{"formula": "GeO2", "sg": "Pa-3", "case": "at 12 GPa", "xc": "PBEsol", "frequency of the lowest Γ-point optical mode (negative values denote imaginary frequencies) [cm-1]": 183.6}
{"formula": "SnS2", "sg": "No. 227", "case": "+2% uniaxial strain along [110]", "xc": "r2SCAN", "frequency of the lowest Γ-point optical mode (negative values denote imaginary frequencies) [cm-1]": 62.99, "ε∞ (isotropic average)": 6.354, "orientationally averaged refractive index in the long-wavelength limit": 2.521, "expt.": "unstrained SnS2 (P-3m1): electronic permittivity = 5.7 (along c), refractive index = 2.16 (along c)"}
{"formula": "ScInGa2N4", "sg": "No. 6", "case": "+4.5% uniaxial strain along [100], other dimensions held", "xc": "PBE", "frequency of the lowest Γ-point optical mode (negative values denote imaginary frequencies) [cm-1]": 100.8}
{"formula": "LaRh3B", "sg": "No. 221", "case": "+2.25% uniaxial strain along [001], other dimensions held", "xc": "PBEsol", "frequency of the lowest Γ-point optical mode (negative values denote imaginary frequencies) [cm-1]": 76.31}
{"formula": "TaNbP2", "sg": "No. 44", "case": "-0.5% uniaxial strain along [100]", "xc": "PBEsol", "remark": "doubtful: the k-mesh, or the interpolation on it, may be too coarse", "frequency of the lowest Γ-point optical mode (negative values denote imaginary frequencies) [cm-1]": 162.2}
{"formula": "HfSi5N8", "sg": "No. 6", "xc": "GFN1-xTB (tight binding)", "frequency of the lowest Γ-point optical mode (negative values denote imaginary frequencies) [cm-1]": 51.51}
{"formula": "Sb2Se2Te", "case": "2D form", "xc": "PBE", "frequency of the lowest Γ-point optical mode (negative values denote imaginary frequencies) [cm-1]": 44.10}
{"formula": "Ge3Si3N8", "sg": "No. 174", "case": "+1% biaxial strain in the (0001) plane", "xc": "PBE", "frequency of the lowest Γ-point optical mode (negative values denote imaginary frequencies) [cm-1]": 137.6, "ε∞ (isotropic average)": 4.736, "orientationally averaged refractive index in the long-wavelength limit": 2.176, "signed birefringence (nε − nω)": 0.004}